At the r2SCAN level, trigonal NiInGaS4 (P3m1) shows a V/N of 21.5 Å3/atom.
According to r2SCAN, AgTe3 (C2) has a V/N of 34.1 Å3/atom. In the lab, AgTe3 (R3m) shows a volume of 28.44 Å³/atom (diffraction).
At the r2SCAN level, tetragonal PbCdF4 (P4/mmm) shows a V/N of 15.0 Å3/atom.
According to r2SCAN, tetragonal La2Mn2GeO7 (P-42_1m) has a V/N of 14.4 Å3/atom.
At the r2SCAN level, tetragonal KFe2P2 (I4/mmm) shows a V/N of 19.6 Å3/atom.
According to r2SCAN+D4, rhombohedral Ac2GeI2 (R-3m) has a V/N of 41.2 Å3/atom.
At the r2SCAN+U level, orthorhombic NaFeO2 (sodium ferrite) (Cmc2_1) shows a V/N of 12.7 Å3/atom. When NaFeO2 (Pna21) is measured, the volume is 13.60 Å³/atom (diffraction).
According to r2SCAN, KHSO4 (P41) has a V/N of 15.5 Å3/atom. Experiment gives KHSO4 (Pbca) a volume of 13.95 Å³/atom (diffraction).
According to r2SCAN, Gd2Rh11H7 (P4/mmm) has a V/N of 11.6 Å3/atom.
At the r2SCAN level, Lu2S3 (R-3c) shows a V/N of 23.7 Å3/atom.
At the r2SCAN+rVV10 level, rhombohedral RuReCl6 (R3) shows a V/N of 22.0 Å3/atom.
At the r2SCAN+rVV10 level, NaTlF4 (I41/amd) shows a V/N of 12.7 Å3/atom.
According to r2SCAN+rVV10, monoclinic CsSb3F10 (C2/m) has a V/N of 19.0 Å3/atom.
According to r2SCAN, RbAgF6 (R-3) has a V/N of 15.6 Å3/atom.
According to r2SCAN, monoclinic BaPaOF5 (C2) has a V/N of 15.2 Å3/atom.
At the r2SCAN+D3 level, LaSb3F12 (P1) shows a V/N of 15.9 Å3/atom.